| formula | symmetry | case | method | remark | result | experiment |
|---|---|---|---|---|---|---|
| NbMo3 | Fm-3m | (110) surface, 8.9 Å film | HSE12s | - | theoretical band-gap energy 0.00 eV | - |
| Cu2Hg4Al2Te3Se5 | Pm, No. 6 | - | PBEsol | - | ΔHf -0.29 eV atom⁻¹ | - |
| RuPb2 | P4_2/mnm, No. 136 | - | WC | - | mean atomic volume 26.2 Å³/atom | - |
| LaCo4B | P6/mmm | - | PBEsol+SOC | - | DOS near EF (about ±0.4 eV) 1.161 states/eV per atom; largest on-site spin moment 1.553 Bohr magnetons; maximum absolute site-resolved orbital moment m_orb 0.122 Bohr magnetons | - |
| Rb2TcF6 | P-3m1, No. 164 | neutral missing Rb atom (V_Rb), 27-site supercell | r2SCAN | doubtful: the average over energy may be far from the value at the Fermi level itself, and can even change the other way | DOS near EF (about ±0.4 eV) 0.963 states/eV per atom | - |
| Pt2AuCu | P6_3/mmc, No. 194 | - | PET-MAD-S 1.6 (machine-learned potential) | - | elastic stiffness coefficient c44 40.91 GPa; νH 0.359; polycrystalline longitudinal sound velocity 3.932 km s⁻¹; shear sound speed (polycrystalline) 1.844 km s⁻¹; elastic-constant Debye temperature TD 250.4 K | - |
| MgZnC2N4 | P2/m, No. 10 | - | PBEsol | - | mixing enthalpy with respect to R-3m MgCN2 and R-3m ZnCN2 1.477 meV/atom | - |
| TiPd5Si | P4/mmm, No. 123 | neutral Ti on the Si site (Ti_Si), 28-site supercell | r2SCAN | - | DOS near EF (about ±0.4 eV) 0.356 states/eV per atom | - |
| InAlPSb | P3m1, No. 156 | neutral Sb on the In site (Sb_In), 36-atom supercell, elemental reference states | r2SCAN | - | defect formation energy 1.54 eV | - |
| Au4GeSb3 | Pm-3m, No. 221 | In substitutional on Au (In_Au) (next to 6 Sb), on 1 of 16 sublattice sites | HSE06 | - | ΔE_sub -0.08 eV | - |
| Co3Cu | - | slab cut parallel to the (11-20) plane, around 7 Å thick, {110} surface in the parent cubic setting, substitutional Pd on the outermost Cu sites | HSE06 | - | DOS near EF (about ±0.2 eV) 0.262 states/eV per atom; spin polarization P close to the Fermi level -2.16 %; largest on-site spin moment 2.205 Bohr magnetons | - |
| NbPt8 | I4/mmm, No. 139 | neutral O interstitial (O_i), 27-site supercell | HSE06 | - | DOS near EF (about ±0.4 eV) 0.575 states/eV per atom | - |
| Ti3CuAl8 | Imm2, No. 44 | neutral missing Ti atom (V_Ti) (site 2 of 3), 24-atom supercell, elemental reference states | r2SCAN | - | defect formation energy 2.19 eV | - |
| FeCo3Ni8 | P-31m | (10-10) surface, 11.0 Å film | r2SCAN | - | magnetization M 1.21 μ_B/atom | - |
| Al4PSb3 | R3m, No. 160 | neutral missing Al atom (V_Al) (site 1 of 4), 32-atom supercell, elemental reference states | PET-OMat-S (machine-learned potential) | - | defect formation energy 2.22 eV | - |
| molybdenum oxytrichloride (MoOCl3) | P2_1/c, No. 14 | - | LDA | - | largest on-site spin moment 0.756 Bohr magnetons | - |
| MgY2Ag5 | I4/mmm | neutral Ag-on-Mg antisite, 32-atom cell, from the pure elements | r²SCAN+D3(BJ) | doubtful: it includes the strain energy of another functional's geometry | defect formation energy 0.32 eV | - |
| K2AuSb | Cmcm, No. 63 | neutral missing Sb atom (V_Sb), 32-site supercell | PBEsol | doubtful: the moment doesn't fit the electron count, so bands are partly filled on this k-mesh | total magnetization of the cell 0.750 Bohr magnetons; largest on-site spin moment 0.030 Bohr magnetons | - |
| Mg3Y3PtPd2 | P31m, No. 157 | - | PBEsol | - | DOS near EF (about ±0.4 eV) 0.719 states/eV per atom | - |
| TaPtSe2Te2 | Pm, No. 6 | freestanding sheet, 1L | LDA | doubtful | work function 4.65 eV | - |
| Ba2Ir3O8 | C2/m, No. 12 | neutral interstitial Ir (Ir_i), 26-atom supercell, elemental reference states | HSE06 | doubtful: it includes the strain energy of another functional's geometry | defect formation energy 3.77 eV | - |
| Zr2IClBr4 | Amm2, No. 38 | - | rev-vdW-DF2 | - | ΔHf -1.64 eV atom⁻¹ | - |
| Sc3CoGa3Sn2 | P-62m, No. 189 | - | PBEsol | without LO-TO splitting | highest optical phonon frequency at Γ 248 cm^-1 | - |
| Pb2OF2(1 0 0) surface | P4_2/nmc, No. 137 | 16.3 Å thick layer | LDA | doubtful: it includes the strain energy of another functional's geometry | γ_surf 0.42 J/m^2 | - |
| Hf3Ru2Pd | P4/mmm | (101) surface, 12.1 Å film | r²SCAN+SOC | doubtful: it includes the strain energy of another functional's geometry | γ_surf 2.40 J/m^2 | - |
| RbO2F2 | C2/m, No. 12 | - | WC | doubtful: it includes the strain energy of another functional's geometry | ΔHf -1.06 eV atom⁻¹ | - |
| LaPSe | Pnma | (110) surface, 10.3 Å film | r2SCAN | - | E_vac − E_CBM 3.16 eV | - |
| DyMn2Ge2(1 0 0) surface | I4/mmm, No. 139 | 3.9 Å thick layer | PBEsol | - | average nearest-neighbor distance 2.496 Å; film thickness t from the outermost nuclear positions 2.616 Å; separation of the closest pair of atoms 2.382 Å | - |
| rock-salt scandium arsenide(0 0 1) surface | Fm-3m, No. 225 | 10.8 Å thick layer | LDA | - | theoretical band-gap energy 0.00 eV | bulk ScAs (Fm-3m): band gap 0 eV (metallic, no gap) |
| CdHgZn6Se8 | P-42m, No. 111 | neutral interstitial Cd (Cd_i), 32-site supercell | HSE06 | - | theoretical largest Eg near the Fermi energy 0.408 eV; theoretical gap between the highest occupied and lowest unoccupied levels 0.306 eV | - |
| BaAgSi(11-20) surface | P6_3/mmc, No. 194 | 4.4 Å thick layer | r2SCAN | - | γ_surf 0.77 J/m^2 | - |
| HgZnS2 | Pmc2_1, No. 26 | - | r²SCAN+D4 | - | theoretical largest Eg near the Fermi energy 1.003 eV; theoretical gap between the highest occupied and lowest unoccupied levels 1.003 eV | - |